DFT results

With SOGGA11, we obtain for delafossite copper gallium oxide (+2.25% shear deformation between [1$\bar{1}$00] and [0001]) a calculated minimum direct energy gap of 1.641 eV. Measurements on unstrained CuGaO2 (Pna21) find a band gap of 1.47 eV (powder, diffuse reflectance absorption edge).